[r2SCAN] ScNbO4 [C2/m]: ρ_calc = 4.08 g/cm³, formation energy with respect to competing phases = 21 meV per atom, atomization energy per atom = 6.98 eV/atom
[r²SCAN+rVV10] MgCd2Se2S [Cmc21]: V/N = 26.3 Å^3/atom
[r2SCAN] Gd₃As₂Te [#12], temperature: 300: four-phonon contribution to the total scattering rate of heat-carrying phonons at 300 K (BTE, r2SCAN) = 6.1 %, MFP below which phonons contribute 50% of κ_lat at 300 K (r²SCAN, BTE) = 71.8 nm
[r²SCAN+rVV10] ordered Mg₀.₅Hg₀.₅Te [#160]: calculated minimum direct energy gap = 0.63 eV
[a calculation of effective masses (r²SCAN on HSE06's structure, without spin-orbit coupling)] Ca₄Nb₂O₉ [#165]: conduction-band density of states effective mass = 17.79 m0, hole DOS mass = 17.21 m0, ⟨mh*⟩ = 33.30 m0, minimum interband spacing to the next-higher band over near-edge electron states = 0.00 eV, minimum directional electron effective mass = 6.89 m0, heaviest principal electron mass = 10.22 m0
[r²SCAN with independent particles and HSE06's gap, at 589 nm] Li₂TiTeO₆ [#13]: birefringence Δn at 589 nm for a photon energy below the direct gap = 0.175, real part of the refractive index at 589 nm (provided the direct gap exceeds the photon energy) = 2.02
[r²SCAN+rVV10] BaSbF₅ [#57]: ρ_calc = 4.95 g/cm³, formation energy with respect to competing phases = -67 meV per atom, atomization energy per atom = 4.66 eV/atom
[r2SCAN] VAl [P4/mmm], (201) surface: WF = 4.23 eV
[r2SCAN] CaAs2O6 [P-31m]: bulk modulus = 133 GPa
[r2SCAN] CuBSeS [I212121]: V/N = 15.4 Å^3/atom
[Boltzmann equation in r²SCAN+U] spinel ZnFe2O4 [Fd-3m] (remark: without scattering by spins): ratio of maximum to minimum directional lattice thermal conductivity at 300 K from the Boltzmann transport equation with r2SCAN+U = 1.00, lowest directional κL at 300 K (r2SCAN+U, phonon BTE) = 19.81 W m⁻¹ K⁻¹, isotropically averaged lattice contribution to the thermal conductivity at 300 K (DFT+U, r2SCAN functional) = 19.8 W m⁻¹ K⁻¹; vs measured: thermal conductivity = 6.28 W/(m K) (spinel, 298 K, approximate)
[r²SCAN+rVV10] Ti₃NbAl₂ [#164]: Ep,mid/Ep,max of the three principal plasma energies = 0.82, total solar absorptance of a smooth, flat surface = 44 %, daylight transmittance at a film thickness of 10 nm = 19 %, −Re(ε)/Im(ε) at a wavelength of 633 nm = 0.00, reflectance at 633 nm = 55 %, reflectance contrast between polarisations at 633 nm = 9 points
[G0W0@r²SCAN] CaMg₂Bi₂ [#164]: G₀W₀ valence-band complexity factor = 0.9, mh* (G0W0, lightest direction) = 0.14 m0, mh* (G0W0, heaviest direction) = 0.53 m0, assured hole Fermi-surface complexity factor Nv*K* at the G₀W₀ level = 0.9, assured m*_DOS,h (G₀W₀) = 0.26 m0
[r2SCAN] HfSiS [#129]: V/N = 16.6 Å^3/atom; vs measured: volume = 16.52 Å³/atom (diffraction)
[r2SCAN] C49 titanium digermanide, (041) surface plane: surface energy σ = 1.13 J/m2
[Boltzmann equation in r²SCAN] Ba3AlP3 [Cmce]: r2SCAN BTE coherent share of κ_lat at 300 K = 12.64 %, κph anisotropy ratio (max/min, 300 K, r2SCAN-BTE) = 1.19, lattice thermal conductivity along the least conductive direction at 300 K (BTE, r2SCAN) = 1.30 W m⁻¹ K⁻¹, ⟨Γ/ω⟩ (phonon BTE, r2SCAN, 300 K) = 2.75 %, average κL at 300 K (BTE, r2SCAN) = 1.43 W m⁻¹ K⁻¹
[r2SCAN] Ta6Cu8Be15 [Fm-3m], (111) surface: surface energy σ = 2.72 J/m2
[r2SCAN] CuNbO3 [C2/m]: bulk modulus = 52 GPa
[Boltzmann equation in r²SCAN+rVV10] La₃AsS₆ [#36]: r2SCAN BTE coherent share of κ_lat at 300 K = 15.24 %, κph anisotropy ratio (max/min, 300 K, r2SCAN-BTE) = 1.06, lattice thermal conductivity along the least conductive direction at 300 K (BTE, r2SCAN) = 1.27 W m⁻¹ K⁻¹, ⟨Γ/ω⟩ (phonon BTE, r2SCAN, 300 K) = 2.84 %, direction-averaged lattice thermal conductivity κL at 300 K from dispersion-corrected r2SCAN = 1.31 W m⁻¹ K⁻¹
[PBEsol] SmCuAl [#189]: modulus of rigidity = 37 GPa, elastic modulus (E) = 97 GPa
[r2SCAN] TaNiP2 [Pnma], (210) surface, no spin: surface energy σ = 1.64 J/m2
[AMSET without the carriers' screening of phonons (r²SCAN's bands fitted to HSE06's, with spin-orbit coupling)] Ca2Bi2Se5 [P-3m1]: POP share of the total electron scattering rate at 900 K (pure crystal) = 95 %, n-type power factor anisotropy at 900 K (AMSET, best-axis peak over worst-axis value at the same doping) = 453.2, maximum n-type power factor along the best axis at 900 K (AMSET) = 6.9 μW/(cm K²), electrical conductivity at an electron concentration of 10¹⁹ cm⁻³ and 900 K (AMSET) = 9 S/cm, μn from AMSET at 900 K and 10¹⁹ electrons/cm³ = 6 cm² V⁻¹ s⁻¹
[r²SCAN+rVV10] ordered ZnSe₀.₂₅S₀.₇₅ [#160]: r2SCAN-BTE κl ∥ a at 300 K = 19.77 W m⁻¹ K⁻¹, component of the lattice thermal conductivity tensor along b at 300 K (DFT-r2SCAN, BTE) = 19.77 W m⁻¹ K⁻¹, c-axis lattice thermal conductivity at 300 K from the Boltzmann transport equation with r2SCAN = 17.88 W m⁻¹ K⁻¹, MFP below which phonons contribute 50% of κ_lat at 300 K (r²SCAN, BTE) = 253.1 nm, r2SCAN-BTE orientationally averaged lattice thermal conductivity at 300 K in the isotopically pure limit = 20.18 W m⁻¹ K⁻¹, four-phonon contribution to the total scattering rate of heat-carrying phonons at 300 K (BTE, r2SCAN) = 16.2 %
[r2SCAN] NaCuZrS₃ [#63]: high-frequency dielectric constant ε∞ (r2SCAN) = 7.80